DFT results

Tl<sub>2</sub>CuSnBr<sub>5</sub> in Cmc2<sub>1</sub>, #36 by r2SCAN+rVV10 => enthalpy of formation -0.78 eV/atom
TiCrGe in I4/mmm, #139 by DFT (r2SCAN) => ⟨q<sub>Bader</sub>⟩(Ti) 1.28 e, ⟨q<sub>Bader</sub>⟩(Cr) 0.33 e, ⟨q<sub>Bader</sub>⟩(Ge) -1.61 e
Co5Ni4Pt4 in I4/m by DFT (r2SCAN) => spontaneous magnetization 1.05 T, P(E<sub>F</sub>) -72 %
K<sub>2</sub>NiP<sub>2</sub> in Cmcm, #63 by DFT (r2SCAN) => hole effective mass along the c axis 0.39 m₀
C<sub>10</sub>H<sub>8</sub>FNO<sub>2</sub>S in P-1, #2 by r2SCAN+rVV10 => average volume per atom 10.1 A^3/atom; vs lab value: volume = 10.51 Å³/atom (113 K, diffraction)
La<sub>4</sub>N<sub>2</sub>Se<sub>3</sub> in C2/c, #15 by hybrid DFT (HSE06) => theoretical smallest valence-to-conduction band separation at the same k-point 2.41 eV, theoretical E<sub>gap</sub> with SO coupling 2.37 eV
Sc<sub>6</sub>Si<sub>2</sub>BiSe<sub>3</sub> in C2/m, #12 by DFT (r2SCAN) => real permittivity ε′ at 633 nm 4.3, ε<sub>2</sub> at 633 nm 14
Y<sub>2</sub>Pt<sub>2</sub>Al in C2/c, #15 by DFT (r2SCAN) => average volume per atom 20.8 A^3/atom
V<sub>2</sub>Fe<sub>3</sub>Pt<sub>4</sub> in C2/m, #12 by DFT (r2SCAN) (remark: metallic, and in good metals electrons carry most of the heat) => K/G 2.10, longitudinal sound velocity 4.89 km/s, transverse speed of sound 2.64 km/s, Debye sound velocity v<sub>D</sub> 2.95 km/s, Debye temperature θ<sub>D</sub> 365 K, minimal lattice thermal conductivity (k<sub>min</sub>) 0.98 W/mK
BaMg<sub>9</sub>Rh<sub>2</sub> in I4<sub>1</sub>/amd, #141 by DFT (r2SCAN) => enthalpy of formation -0.25 eV/atom
CaCo3O(PO4)3 in P21/m by r2SCAN+U => P–O nearest-neighbor distance 1.51 Å, Co–O nearest-neighbor distance 1.81 Å, Ca–O nearest-neighbor distance 2.37 Å
TaNi<sub>3</sub>S<sub>4</sub> in P-43m, #215 by DFT (r2SCAN) => magnetic moment at the Ni site 0.82 Bohr magnetons, magnetic moment at the S site 0.11 Bohr magnetons
Y<sub>2</sub>Rh<sub>2</sub>In in Immm, #71 by DFT (r2SCAN) => shear modulus G 33.8 GPa, Young's modulus 91.9 GPa, Poisson's ratio 0.36, calculated density 7.79 g cm⁻³, bulk modulus under hydrostatic loading 107 GPa, A^U 0.56
O4PbPt in #12 by r2SCAN+rVV10 => hole effective mass at 8° from the c axis 1.3 m₀, hole effective mass at 8 degrees from the direction perpendicular to the bc plane 2.1 m₀, effective mass of holes in the b direction 3.4 m₀
Ag<sub>2</sub>Au<sub>9</sub>In in P4/mmm, #123 by DFT (r2SCAN) => total DOS at the Fermi energy calculated with SOC 0.29 per eV per atom
CsPbInF6 in Imma by DFT (r2SCAN) => effective mass of holes in the b direction 0.91 m₀, hole effective mass along the a axis 29 m₀
Mg<sub>4</sub>CrRh<sub>5</sub> in P4/mmm, #123 by DFT (r2SCAN) => Cr 3d electron count per atom (filled states) 4.8, chromium 3d band centre (filled states only, Fermi level at zero) -2.23 eV, Rh 4d electron count per atom (filled states) 8.7, rhodium 4d band centre (filled states only, Fermi level at zero) -2.09 eV
YRhCuGe<sub>2</sub> in I-4m2, #119 by DFT (r2SCAN) => volume-normalized absorption cross section of a small nanosphere in water (400–700 nm) 20 μm²/μm³, volume-normalized absorption cross section of a small nanosphere in water (700–1350 nm) 7.5 μm²/μm³
SiPN<sub>3</sub> in P2<sub>1</sub>, #4 by DFT (r2SCAN) => energy offset between the first and second valence bands 0.11 eV
Li<sub>2</sub>AgZnF<sub>8</sub> in Cmmm, #65 by DFT (r2SCAN) => mean atoms-in-molecules (AIM) basin volume for Li 3.0 Å3, mean atoms-in-molecules (AIM) basin volume for Ag 11.5 Å3, mean atoms-in-molecules (AIM) basin volume for Zn 8.4 Å3, mean atoms-in-molecules (AIM) basin volume for F 13.5 Å3
Dy(OH)<sub>2</sub>Cl in P2<sub>1</sub>/m, #11 by r2SCAN+rVV10 => mean atoms-in-molecules (AIM) basin volume for Dy 13.3 Å3, mean atoms-in-molecules (AIM) basin volume for O 12.7 Å3, mean atoms-in-molecules (AIM) basin volume for H 2.1 Å3, mean atoms-in-molecules (AIM) basin volume for Cl 26.0 Å3
La<sub>4</sub>Mg<sub>3</sub>Ni in P4/mmm, #123 by DFT (r2SCAN) => density of states at the Fermi level 0.77 per eV per atom
C12H12Cl2CoN2 in P-1 by r2SCAN+rVV10 => electric field gradient (EFG) V<sub>zz</sub> at cobalt nuclei -6.12 ×10²¹ V/m², Co quadrupolar asymmetry parameter η<sub>Q</sub> 0.43, absolute value of the nuclear quadrupole coupling constant of cobalt 62.1 MHz, highest pure quadrupole resonance frequency of cobalt 13.1 MHz
Ru<sub>2</sub>Re(NH<sub>3</sub>)<sub>10</sub>Cl<sub>10</sub> in C2/m, #12 by r2SCAN+rVV10 => absolute value of the spin moment μ<sub>S</sub> at the Ru site (SOC included) 0.66 Bohr magnetons, absolute value of the spin moment μ<sub>S</sub> at the Re site (SOC included) 1.76 Bohr magnetons
YbYSe<sub>3</sub> in Cmcm, #63 by hybrid DFT (HSE06) => theoretical smallest valence-to-conduction band separation at the same k-point 1.08 eV
La2YAu2Zn2Si4 in Immm by DFT (r2SCAN) => density of states at the Fermi level 0.37 per eV per atom
Sr<sub>2</sub>RhPt<sub>3</sub>Sn<sub>4</sub> in P-4m2, #115 by DFT (r2SCAN) => volume-normalized absorption cross section of a small nanosphere in water (400–700 nm) 29 μm²/μm³, volume-normalized absorption cross section of a small nanosphere in water (700–1350 nm) 5.1 μm²/μm³
Cr<sub>2</sub>Ir<sub>3</sub>Zn in P4/mmm, #123 by DFT (r2SCAN) => volume-normalized absorption cross section of a small nanosphere in water (400–700 nm) 9.6 μm²/μm³, volume-normalized absorption cross section of a small nanosphere in water (700–1350 nm) 3.5 μm²/μm³
Zn3FeO4 in Amm2 by r2SCAN+U => elastic constant C<sub>11</sub> 208 GPa, elastic constant C<sub>12</sub> 81.3 GPa, elastic constant C<sub>13</sub> 132 GPa, elastic constant C<sub>22</sub> 208 GPa, elastic constant C<sub>23</sub> 133 GPa, elastic constant C<sub>33</sub> 187 GPa
Hf<sub>3</sub>Mn<sub>2</sub>Fe<sub>7</sub> in R-3m, #166 by DFT (r2SCAN) => theoretical bandgap 0.00 eV
Nd<sub>6</sub>PuO<sub>12</sub> in R-3, #148 by DFT (r2SCAN) => effective density of states for holes at T = 300 K 7.4e+20 cm⁻³, separation of the two highest valence bands in the VBM spin channel 0.52 eV, E<sub>VBM</sub> − E<sub>VBM</sub>(opposite spin) 0.61 eV
La2RhGe3 in P6/mmm by DFT (r2SCAN) => average volume per atom 22.9 A^3/atom